Ba2LaRuO6 (space group R-3) / DFT (PBEsol) / atomic volume 15.4 Å3/atom [observed: Ba2LaRuO6 (P-1): volume = 15.59 Å³/atom (diffraction)]
γ-Cu9In4, at p = 2.5 GPa / DFT (PBEsol) / atomic volume 14.0 Å3/atom
Co4Fe3Pd (space group P-6m2) / DFT (PBEsol) / atomic volume 11.3 Å3/atom
infinite-layer SrCuO2 (space group P4/mmm), at 8 GPa / DFT (PBEsol) / atomic volume 12.2 Å3/atom
La4Y2Ge3Se3 (space group P-1) / PET-OMAD-S (machine-learned potential) / atomic volume 27.4 Å3/atom
AlBAs2 (space group Cm) / DFT (r2SCAN) / atomic volume 18.2 Å3/atom
RhCu4Al5 (space group C2/m) / hybrid DFT (HSE06) / atomic volume 14.1 Å3/atom
MoRu6 (space group C2/m) / DFT (PBEsol) / atomic volume 13.6 Å3/atom
HgZn6Te7 (space group R3m) / hybrid DFT (HSE06) / atomic volume 29.8 Å3/atom
CaLaIr4As4 (space group P4/mmm), ε_biax = +4.5% in the (001) plane / LAK / atomic volume 20.5 Å3/atom
Ba4Sb2S (space group I4/mmm) / DFT (r2SCAN) / atomic volume 43.9 Å3/atom
Ga3PAsSb (space group P3m1), P3m1 order with 17% unlike pairs / DFT (r2SCAN) / atomic volume 23.9 Å3/atom